Calculated properties

According to r2SCAN, HfVP [Pnma, orthorhombic] has an incompressibility of 195 GPa.
According to r2SCAN, SrV3O7 [Pmmn] has an average volume per atom of 13.5 Å^3/atom. Experiment gives it a volume of 13.36 Å³/atom (125 K, diffraction).
According to Eliashberg theory (on r2SCAN's linear response, with PBEsol's spin-orbit correction), Hf2NbSi2 [P4/mbm, tetragonal] has a Sommerfeld coefficient γ (r2SCAN, SOC-corrected where applicable) of 4.67 mJ/(mol K²), a superconducting transition temperature from anisotropic Eliashberg theory in r2SCAN, including any correction for spin-orbit coupling of 0.0 K, an EPC constant λ of 0.18, an isotropic Eliashberg Tc of 0.0 K, a product λ⟨ω²⟩ of EPC constant and mean square phonon frequency in r2SCAN, with any SOC correction of 117 meV² and a r2SCAN logarithmically averaged phonon energy ħω_log, with the spin-orbit coupling correction if any of 20.2 meV.
At the Boltzmann equation in r2SCAN, with Zn's mass set to 24.3 level, Mg2ZnO3 [P-3m1, trigonal] (temperature: 300, grain: 20, mass of: Zn, mass: 24.3) shows a relative coherence contribution to the lattice thermal conductivity at 300 K (BTE, r2SCAN, one element's mass changed) of 2.88 %, a Γ_4ph/Γ_total of heat-carrying phonons at 300 K (r2SCAN, BTE, mass of one element changed) of 11.4 %, a κ-weighted median phonon MFP at 300 K with mass substitution on one element (Boltzmann transport, r2SCAN meta-GGA) of 20.0 nm, an a-axis lattice thermal conductivity κ_lat at 300 K with mass substitution on one element (r2SCAN, phonon BTE) of 25.45 W/m·K, a r2SCAN lattice thermal conductivity κ_lat in the b direction at 300 K from the Boltzmann transport equation with one element's mass altered of 25.45 W/m·K and a phonon thermal conductivity in the c direction at 300 K from the BTE with r2SCAN force constants and one element assigned a different mass of 20.66 W/m·K.
At the r2SCAN level, Ni7PdSn8 [P-1, triclinic] shows a net magnetization of 0.00 μB/atom.
At the r2SCAN level, LiBaYTe3 [Cmcm] shows a theoretical band gap of 1.30 eV.
At the HSE06 level, Cu2ZnIn2S5 [C222_1, orthorhombic] shows a theoretical band gap of 1.53 eV.
At the r2SCAN level, ZnBeSe2 [P-4m2, tetragonal] shows a crystallographic density Dx of 4.85 g/cc, an energy above the convex hull of competing phases of 26 meV/atom and a cohesive energy of 3.45 eV atom⁻¹.